Calculated properties

compound; space group; case; functional; remark; result; experiment
SnGeSe2; P21/m; atomically thin sheet, 2 layers; PBE0@PBE; -; calculated direct band gap 1.970 eV; -
Hf2Nb3CN4; Immm; -; DFT-PBE; -; V/N 11.3 Å^3/atom; -
full-Heusler MnCo2Si(1 1 0) surface; -; 5.9 Å film; DFT-PBEsol; -; "mean density of states in a window of roughly ±0.2 eV centred on EF 0.848 states/eV per atom; spin polarization ratio near the Fermi energy 12.92 %; largest on-site spin moment 3.206 Bohr magnetons"; -
MoSeTe; P-6m2; neutral point defect Se_Te, 24-atom cell, from the pure elements; rVV10; doubtful: it includes the strain energy of another functional's geometry; defect formation enthalpy ΔHf -0.90 eV; -
Pt2Al3; P-3m1; neutral point defect V_Pt, 30-atom cell, Al-rich; PET-MAD-S 1.6 (machine-learned potential); -; defect formation enthalpy ΔHf 0.56 eV; -
MgV2O6; Amm2; P substituting for O (1-fold site), 1 in 24; DFT-r2SCAN; -; "length of lattice vector a 5.134 Å; unit cell dimension b 5.426 Å; cell parameter along the c axis 9.640 Å; d_avg (doped site to nearest atom) 2.146 Å; ΔV_atom/V_atom 0.665 %"; -
In4AsN3; P-43m; -; PET-MAD-S 1.6 (machine-learned potential); -; V/N 18.3 Å^3/atom; -
LaSi2NbO8; I-4m2; -; DFT-PBEsol; doubtful; effective mass of electrons 4.86 mₑ; -
Ta2Ag; Cmmm; neutral point defect Ta_Ag, 36-atom cell; DFT-PBE; -; mean density of states in a window of roughly ±0.4 eV centred on EF 0.921 states/eV per atom; -
ZnSnS2; R3m; -; PBE0@PBE; -; calculated E_gap 2.13 eV; -
Ga3Al2P4As; Cm; -; MACE-MPA-0 (machine-learned potential); -; "polycrystalline shear modulus in the Voigt-Reuss-Hill approximation 42.58 GPa; Hill-averaged Young's modulus 109.5 GPa; Poisson's ratio from the Hill-averaged bulk and shear moduli 0.286; hardness (Vickers, empirical estimate) 6.429 GPa; longitudinal wave speed cL in a polycrystal 6.289 km s⁻¹; speed of sound (shear waves, polycrystal) 3.442 km s⁻¹"; -
CsI3(0 0 1) surface; Pnma; 10.1 Å film; PET-OMAD-S (machine-learned potential); -; surface energy per unit area 0.08 J/m²; -
monoclinic KO3Cl; P21/m; point defect Se_Cl, 1 in 8; SevenNet-l3i5 (machine-learned potential); -; substitution energy -1.73 eV; -
Ga3AsSb2; P3m1; neutral Ga vacancy (next to 4 Sb), 24-atom cell, from the pure elements; PET-MAD-S 1.6 (machine-learned potential); -; defect formation enthalpy ΔHf 2.28 eV; -
NaBaPdH3; P63/mmc; Sr substituting for Na, 1 in 6; revPBE; doubtful: it includes the strain energy of another functional's geometry; substitution energy -0.12 eV; -
MnTe2; -; (001) film, about 8 Å thick, with Sn for the outermost Mn; DFT-r2SCAN; -; calculated E_gap 0.00 eV; -
ZnAl2S4; Fd-3m; -; TPSS; -; calculated E_gap 2.76 eV; band gap = 3.5 eV (single crystal, 300 K, optical absorption edge)
BiGaO3(11-20) surface; R3c; 8.3 Å film; r²SCAN+rVV10; doubtful: it includes the strain energy of another functional's geometry; surface energy per unit area 1.38 J/m²; -
GeBi2Se2Te2; R3m; sheet, 1 layer; r²SCAN+rVV10; doubtful; electron affinity 4.38 eV; -
In2AlGaS6; R3; -; DFT (LDA); -; bulk modulus B 94 GPa; -
SbAsTa2O8; P1; -; DFT (LDA); doubtful: it includes the strain energy of another functional's geometry; E_form -2.45 eV atom⁻¹; -
TiO2(B); C2/m; (1 0 0) face, 11.5 Å film; PBEsol+U; doubtful: it includes the strain energy of another functional's geometry; surface energy per unit area 0.90 J/m²; TiO2 (rutile, P42/mnm): mean surface energy = 2.2 J/m² (surface enthalpy)
GaAlP2; -; (11-20) film, about 8 Å thick ({110} on the underlying cubic axes), with As for the outermost P; DFT-PBEsol; -; electron affinity 4.26 eV; -
Th2SbN2; I4/mmm; point defect Bi_Sb, under -2% of biaxial strain in the (001) plane, 1 in 5; DFT-PBEsol; -; "length of lattice vector a 3.930 Å; cell parameter along the c axis 13.94 Å; average nearest-neighbor distance at the 20-coordinate dopant site 3.821 Å; ΔV_atom/V_atom 0.461 %"; -
CaPtGa(0 1 0) surface; Pnma; 4.4 Å film; DFT (LDA); -; calculated E_gap 0.00 eV; -
Ti2TaNbMo2Si12; C2; -; PET-OMAD-S (machine-learned potential); -; V/N 13.8 Å^3/atom; -
Li4AgCuSb2; R3m; (11-20) surface, 6.9 Å film; DFT-PBE; -; E_vac − E_VBM 3.65 eV; -
sphalerite-type CdSe(1 1 0) surface; -; 10.9 Å film; PET-OMat-S (machine-learned potential); -; surface energy per unit area 0.27 J/m²; -
SnSi6C7; R3m; -; DFT-r2SCAN; -; "length of lattice vector a 3.149 Å; cell parameter along the c axis 54.30 Å"; -
Fe4CoNi2; R-3m; -; DFT-PBE; -; E_form 0.02 eV atom⁻¹; -
Ta3TiZn2Si2; Fmm2; -; DFT-PBEsol; -; "density 10.70 g/cc; mean nearest-neighbour (NN) spacing 2.745 Å; length of lattice vector a 5.576 Å; unit cell dimension b 7.765 Å; cell parameter along the c axis 11.15 Å; average nearest-neighbor distance around Ti (CN = 12) 2.765 Å"; -
CaMgSi; P-6m2; -; DFT-PBEsol; -; E_form -0.26 eV atom⁻¹; -